First-principles data

NiYbH3 (space group No. 221)
functional: r2SCAN meta-GGA
mass density: 9.22 g/cm³
energy above the lowest-energy combination of other phases: 15 meV/atom
atomisation energy per atom: 3.28 eV/atom
density of states at the Fermi energy: 0.41 per eV per atom

γ-titanium aluminide (space group No. 123)
functional: PBEsol, fully quasi-harmonic
PBEsol orientation-averaged coefficient of linear thermal expansion α at 300 K in the full quasiharmonic approximation: 9.8 ×10⁻⁶ K⁻¹
lab value: TiAl (L1_0, P4/mmm): linear thermal expansion coefficient 11 10⁻⁶/K

Cs2TlAlF6 (space group Fm-3m)
functional: r2SCAN meta-GGA
electronic part of the relative permittivity (εel): 2.48
frequency of the lowest Γ-point optical mode: 62 cm^-1
highest Γ-point phonon frequency including LO–TO splitting: 615 cm^-1

NaSbSe2 (space group No. 166)
functional: r2SCAN+rVV10
conduction-band density of states effective mass: 0.26 m₀
effective electron mass mn* in the direction of lowest mass: 0.15 m₀
maximum directional electron effective mass: 0.99 m₀
energy separation to the next conduction band at the CBM: 1.23 eV
valence-band DOS effective mass: 5.13 m₀
mh* along the lightest direction: 0.66 m₀

CuYS2 (space group No. 160)
functional: r2SCAN meta-GGA
mass density: 4.27 g/cm³
energy above the lowest-energy combination of other phases: 85 meV/atom
atomisation energy per atom: 5.00 eV/atom

SrZnIn3 (space group I4mm)
functional: r2SCAN meta-GGA
ΔHf: -0.42 eV/atom

Cs2AgLuBr6 (space group Fm-3m)
functional: r2SCAN+rVV10
ΔHf: -1.80 eV/atom

potassium plumbate (K2PbO3) (space group No. 36)
functional: a fit to the RPA's screening (on r2SCAN's bands)
inverse screening length: 1.28 Å⁻¹

LuAgCs2Cl6 (space group No. 225)
functional: HSE06 hybrid DFT
calculated band-gap energy: 5.24 eV

Na2ZnC2O6 (space group No. 148)
functional: r2SCAN meta-GGA
atomic volume: 10.4 Å3/atom

zirconium tin carbide MAX phase
functional: r2SCAN meta-GGA
calculated band-gap energy: 0.00 eV

D019 Ir3W (space group No. 194)
functional: DFT (PBEsol)
electron-phonon resistivity at 300 K: 16.1 micro-ohm cm

potassium hexafluorotitanate (K2TiF6) (space group No. 164)
functional: r2SCAN+rVV10
remark: without LO-TO splitting
highest phonon wavenumber at q = 0 (without LO–TO splitting): 610 cm^-1
lab value: highest zone-centre phonon 614 cm⁻¹ (trigonal, powder, Raman and INS)

cubic K2SiF6 (space group Fm-3m)
functional: HSE06, on the structure from r2SCAN+rVV10
high-frequency dielectric constant (HSE06): 1.87

BeZn3Te4 (space group No. 215)
functional: r2SCAN, of the electrons alone, at long wavelengths
birefringence magnitude: 0.000
optical index n: 2.754

AgSrP (space group No. 194)
functional: r2SCAN meta-GGA
net magnetic moment μ: 0.00 Bohr magnetons per atom